Calculated properties

Crystal, Symmetry, Case, observed, Method, Result
Co5Ti, #65, compare: mixture, -, DFT (LDA), V_0 (LDA) 10.51 Å3/atom; E_form calculated within the LDA -0.198 eV per atom; largest magnetic moment on any atom from DFT-LDA 1.19 Bohr magnetons
ReTa, #221, compare: elements, -, DFT (LDA), V_0 (LDA) 15.64 Å3/atom; E_form calculated within the LDA -0.398 eV per atom
ZrNb3C4, R-3m, compare: mixture, -, DFT (LDA), V_0 (LDA) 11.21 Å3/atom; E_form calculated within the LDA -0.714 eV per atom
CaAg2Ge2, I4/mmm, compare: mixture, volume = 20.49 Å³/atom (diffraction), DFT (LDA), V_0 (LDA) 19.11 Å3/atom; E_form calculated within the LDA -0.373 eV per atom
MgCu2O3, #59, compare: mixture, volume = 9.94 Å³/atom (diffraction), DFT (LDA), V_0 (LDA) 9.54 Å3/atom; E_form calculated within the LDA -1.494 eV per atom; largest magnetic moment on any atom from DFT-LDA 0.24 Bohr magnetons
MoZn7, Fm-3m, compare: mixture, -, DFT (LDA), V_0 (LDA) 13.59 Å3/atom; E_form calculated within the LDA -0.021 eV per atom
V5Ge3, #140, compare: elements, "formation enthalpy = -331.8 kJ/mol (tetragonal, 298 K); V5Ge3 (P63/mcm): volume = 14.23 Å³/atom (diffraction)", DFT (LDA), V_0 (LDA) 13.02 Å3/atom; E_form calculated within the LDA -0.436 eV per atom; largest magnetic moment on any atom from DFT-LDA 0.00 Bohr magnetons
BiAg3Te3, #148, compare: mixture, -, DFT (LDA), V_0 (LDA) 26.17 Å3/atom; E_form calculated within the LDA -0.046 eV per atom
TiGeO4, #109, compare: mixture, -, DFT (LDA), V_0 (LDA) 9.64 Å3/atom; E_form calculated within the LDA -2.661 eV per atom
spinel Sn3N4, Fd-3m, compare: elements, -, DFT (LDA), V_0 (LDA) 12.90 Å3/atom; E_form calculated within the LDA -0.081 eV per atom
Zr2Ge, I4/mcm, compare: mixture, -, DFT (LDA), V_0 (LDA) 18.96 Å3/atom; E_form calculated within the LDA -0.807 eV per atom
antiperovskite K3OBr, -, compare: mixture, -, DFT (LDA), V_0 (LDA) 25.62 Å3/atom; E_form calculated within the LDA -1.474 eV per atom
ScBC, Cmcm, compare: mixture, -, DFT (LDA), V_0 (LDA) 10.19 Å3/atom; E_form calculated within the LDA -0.582 eV per atom
Be5Rh6Nb, #71, compare: mixture, -, DFT (LDA), V_0 (LDA) 11.19 Å3/atom; E_form calculated within the LDA -0.612 eV per atom
Ni4Cr, #87, compare: elements, -, DFT (LDA), V_0 (LDA) 10.09 Å3/atom; E_form calculated within the LDA -0.046 eV per atom; largest magnetic moment on any atom from DFT-LDA 0.00 Bohr magnetons